Calculated properties

* sulvanite Cu3NbTe4 (No. 215): DFT-PBEsol enthalpy of formation -0.25 eV/atom
* ordered Sc0.5Ga0.5YN2 (No. 166): PET-OMAD-S+D3(BJ) (machine-learned potential) elastic tensor component C44 83.29 GPa, polycrystalline Poisson's ratio ν (Hill average) 0.302, longitudinal wave velocity of the polycrystalline aggregate 7.069 km s⁻¹, aggregate shear-wave velocity VS 3.764 km s⁻¹, θD from elastic constants 547.7 K
* w-boron nitride, ε_biax = +0.8% in the (11-20) plane: GFN1-xTB (tight binding) hole effective mass (harmonic mean over directions) 0.982 mₑ, strain energy 2.340 meV/atom, direction-averaged in-plane stress σip (positive for tension) 7.878 GPa
* RbS3Cl (R3m): DFT-PBEsol volume per atom 29.0 Å³ per atom
* α-gallium(III) nitride, ε_biax = -2% in the (0001) plane: SCAN strain energy 12.90 meV/atom, direction-averaged in-plane stress σip (positive for tension) -9.013 GPa
* rock-salt LaTe (Fm-3m): DFT-PBEsol volume per atom 32.6 Å³ per atom; vs experimental value: volume 33.11 Å³/atom (diffraction)
* Au2PdIn (P3m1): DFT-PBEsol volume per atom 17.5 Å³ per atom
* CdInGaTe4 (No. 82): DFT (LDA) bulk modulus B 35 GPa
* Al2PSb (P3m1), -4.5% biaxial strain in the (0001) plane: PBE+D3(BJ) strain energy 48.87 meV/atom, direction-averaged in-plane stress σip (positive for tension) -7.562 GPa
* InAl2As2Sb (No. 119), at the lattice parameters of GaAl2As2Sb: DFT-PBE electron band mass 0.10 mₑ
* LiGa (No. 227): DFT-r2SCAN lowest q = 0 optical phonon frequency ν_opt (minus sign if imaginary) 179.7 1/cm
* aluminum (No. 225), pressurized to 6 GPa: DFT-r2SCAN volume per atom 15.1 Å³ per atom; vs experimental value: Al (Fm-3m) at ambient pressure: volume 16.60 Å³/atom (diffraction)
* GaBAsSb (No. 160), ε_biax = +2.4% in the (0001) plane: MACE-MPA-0 (machine-learned potential) volume per atom 21.7 Å³ per atom
* Ba3CdF8 (No. 221): DFT (LDA) average high-frequency dielectric constant 2.580, n∞ (orientational average) 1.606, birefringence (ne − no) 0.000
* Mg2SiO4 (Fd-3m), +2.4% uniaxial strain along [001], other dimensions held: DFT-PBEsol calculated energy gap 4.65 eV; vs experimental value: unstrained Mg2SiO4 (forsterite, Pnma): optical gap 7.5 eV (single crystal, onset of absorption, possibly excitonic, band gap may be higher, optical transmission)
* L1₁-ordered PtCu, ε_biax = +3% in the (0001) plane: DFT-r2SCAN (remark: doubtful) N(E) within ~0.2 eV of EF 0.458 states/eV per atom
* InGa2As3 (No. 119): DFT-PBEsol Hill-averaged shear modulus GH 35.19 GPa, E_VRH 89.06 GPa, elastic tensor component C11 116.3 GPa, elastic tensor component C12 25.90 GPa, elastic tensor component C13 47.11 GPa, elastic tensor component C33 96.88 GPa
* zinc blende iron mononitride: DFT-PBEsol volume per atom 9.2 Å³ per atom; vs experimental value: volume 9.99 Å³/atom (diffraction)
* zinc-blende CdSe (F-43m): DFT-PBEsol (remark: without LO-TO splitting) highest Γ-point phonon frequency 168 1/cm; vs experimental value: zone-centre TO phonon 169 cm⁻¹ (zincblende, 300 K)
* half-Heusler ZrCoBi: DFT-PBEsol bulk modulus B 134 GPa
* rock salt scandium arsenide (No. 225): DFT-PBE bulk modulus B 86 GPa
* alpha-lithium iodate: PET-OMAD-S (machine-learned potential) Hill-averaged shear modulus GH 30.26 GPa, E_VRH 72.01 GPa, elastic tensor component C11 91.44 GPa, elastic tensor component C12 38.14 GPa, elastic tensor component C13 11.77 GPa, elastic tensor component C33 59.20 GPa; vs experimental value: shear modulus 22.4 GPa, Young's modulus 55 GPa, C11 82.5 GPa (α, single crystal, constant electric field), C12 31.9 GPa (α, single crystal), C13 9.25 GPa (hexagonal, single crystal, 298 K, constant electric field), C33 57 GPa (α, hexagonal, single crystal, 293 K, ultrasonic)
* B2 CoGa (Pm-3m), on the lattice of CoAl: LAK N(E) within ~0.2 eV of EF 0.478 states/eV per atom, average band velocity magnitude at EF 5.281 10⁵ m/s, spin polarization near the Fermi level 25.08 %, largest local magnetic moment (spin contribution) 0.632 Bohr magnetons
* CaLa (No. 123): DFT-PBEsol volume per atom 37.1 Å³ per atom
* Nb3Ni (No. 221): DFT-PBE N(E) within ~0.2 eV of EF 1.446 states/eV per atom, average band velocity magnitude at EF 3.441 10⁵ m/s
* CdAg2S2 (No. 164): DFT-PBEsol elastic tensor component C44 30.12 GPa, polycrystalline Poisson's ratio ν (Hill average) 0.438
* otavite (cadmium carbonate): DFT-PBEsol lattice parameter a 4.960 Å, c-axis lattice parameter 16.18 Å, density 4.984 g cm⁻³, mean distance to the closest neighbouring atom 1.495 Å; vs experimental value: a = 4.92, c = 16.298 Å (calcite type (otavite), 299 K, X-ray diffraction), density 5 g/cm³ (otavite)
* NbRu2 (I4/mmm): DFT-r2SCAN density 10.79 g cm⁻³, mean distance to the closest neighbouring atom 2.626 Å, lattice parameter a 2.748 Å, c-axis lattice parameter 12.03 Å, average of the 12 shortest interatomic distances from the Nb site 2.857 Å
* TiGe (No. 164): DFT-PBEsol calculated energy gap 0.00 eV
* pyrite-type RhSe2 (Pa-3): DFT-PBEsol polycrystalline Poisson's ratio ν (Hill average) 0.309, longitudinal wave velocity of the polycrystalline aggregate 5.158 km s⁻¹, aggregate shear-wave velocity VS 2.713 km s⁻¹, θD from elastic constants 345.2 K
* Ti2NbCN2 (I4/mmm): DFT-PBEsol N(E) within ~0.2 eV of EF 0.344 states/eV per atom, Hill-averaged shear modulus GH 205.4 GPa, E_VRH 502.9 GPa, elastic tensor component C11 564.0 GPa, elastic tensor component C12 230.4 GPa, elastic tensor component C13 114.9 GPa
* CaF2-type cobalt disilicide, +1.5% strain along the [001] axis, no transverse cell relaxation: DFT-r2SCAN N(E) within ~0.2 eV of EF 0.328 states/eV per atom, average band velocity magnitude at EF 7.759 10⁵ m/s, unscreened plasma energy averaged over polarisation directions 6.453 eV, Drude ħω_p (ab-plane component) 6.420 eV, Drude ħω_p (c-axis component) 6.521 eV, bulk resistivity × MFP, directional mean 9.501 10⁻¹⁶ Ω m²; vs experimental value: unstrained CoSi2 (Fm-3m): plasma energy 5.8 eV (optical)